First-principles data

Calculations on monoclinic MgSbS₂I (C2/m) with DD-r2SCANH yield a calculated band gap of 2.26 eV. With hybrid DFT (HSE06), we obtain for tetragonal ScBi₅Ga₂O₂ (I4/mmm) a density of states within about 0.4 eV of the Fermi level of 0.453 states/eV per atom and a highest zone-centre vibration of the computed cell of 566.0 cm⁻¹. With DFT (r2SCAN), we obtain for monoclinic Hf₂ZrTi₃N₆ (C2/m) a lowest optical phonon at the zone centre (negative if imaginary) of 78.35 cm⁻¹. With r2SCAN+rVV10, we obtain for trigonal SrMgZn₂Ge₂ (P3̄m1) (-2.4% (0001) biaxial strain) a calculated band gap of 0.00 eV. Calculations on tetragonal CaMgPt₂Al (I4̄m2) with hybrid DFT (HSE06) yield a calculated band gap of 0.00 eV. With hybrid DFT (HSE06), we obtain for In2AlP2As (P3m1) (-1.5% biaxial strain in the (0001) plane) a calculated band gap of 1.88 eV. With rMS-RPBEl, we obtain for hexagonal YHfB₄ (P6/mmm) (2:2 superlattice) a volume of 11.0 Å³ per atom. With hybrid DFT (HSE06), we obtain for tetragonal Sc₃CuAl₂ (P4/mmm) an elastic constant C33 of 112.7 GPa, an elastic constant C44 of 80.90 GPa, a Poisson's ratio (Hill average) of 0.244, a longitudinal speed of sound in a polycrystal of 6.369 km/s, a transverse speed of sound in a polycrystal of 3.707 km/s and an elastic Debye temperature of 460.7 K. With DFT (LDA), we obtain for hexagonal HfPd₂Al (P6₃/mmc) (remark: doubtful: it includes the strain energy of another functional's geometry) a formation energy of -0.86 eV per atom. Calculations on cubic Ca₆HfO₈ (Fm3̄m) with DFT (r2SCAN) yield a lowest optical phonon at the zone centre (negative if imaginary) of 121.5 cm⁻¹, a mean electronic relative permittivity of 3.390, a long-wavelength refractive index (mean over directions) of 1.841 and a birefringence (extraordinary less ordinary index) of 0.000. With DFT (PBEsol), we obtain for monoclinic InGaAlN₃ (Cm) a shear modulus (Hill average) of 88.08 GPa, a Young's modulus (Hill average) of 225.8 GPa, a Poisson's ratio (Hill average) of 0.282, a Vickers hardness (empirical estimate) of 13.30 GPa and a longitudinal speed of sound in a polycrystal of 7.116 km/s. Calculations on Na2PtF6 (Fm-3m) with hybrid DFT (HSE06) yield a formation energy of -2.09 eV per atom. Calculations on trigonal Pd₃AgCu₂ (P3̄m1) with optB88-vdW yield a formation energy of -0.07 eV per atom. Calculations on hexagonal RbAcSe₂ (P6₃/mmc) with optB86b-vdW yield a formation energy of -1.84 eV per atom. Calculations on orthorhombic In₂GaAlP₄ (Pmm2) with DFT (r2SCAN) yield a volume of 23.0 Å³ per atom. With DFT (LDA), we obtain for tetradymite (Bi₂Te₂S) a lowest optical phonon at the zone centre (negative if imaginary) of 42.96 cm⁻¹. With DFT (PBEsol), we obtain for tetragonal HfMo₅ (P4/mmm) an elastic constant C33 of 383.1 GPa, an elastic constant C44 of 90.34 GPa, a Poisson's ratio (Hill average) of 0.305, a longitudinal speed of sound in a polycrystal of 5.780 km/s, a transverse speed of sound in a polycrystal of 3.061 km/s and an elastic Debye temperature of 403.6 K. Calculations on tetragonal Si₂Al (P4/mmm) (fixed Ga₂Al cell) with DFT (PBEsol) yield a resistivity times mean free path, ρλ (along c) of 4.697 10⁻¹⁶ Ω m². With TM, we obtain for rhombohedral GaZn₂Ge (R3m) (remark: doubtful: it includes the strain energy of another functional's geometry) a formation energy of 0.18 eV per atom. With r2SCAN+D3(BJ), we obtain for YFClI (R3m) (remark: doubtful) a hole mass (harmonic mean over directions) of 0.677 m_e. With hybrid DFT (HSE06), we obtain for Hf3SnO8 (I-42m) a calculated smallest direct gap of 5.705 eV. With DFT (LDA), we obtain for B2 NiAl (Pm-3m) a volume of 11.4 Å³ per atom. In experiments on NiAl (Pm-3m), the volume is 11.96 Å³/atom (diffraction). Calculations on monoclinic MnSnS₄ (P2/m) (sheared by +4.5% between the [010] and [001] axes) with hybrid DFT (HSE06) (remark: doubtful) yield a calculated band gap of 0.42 eV. Calculations on trigonal Hf₃Pt₂SSe₉ (P3m1) (+0.5% axial strain in the [11̄00] direction) with rVV10 (remark: without LO-TO splitting) yield a highest zone-center phonon frequency of 284 cm⁻¹.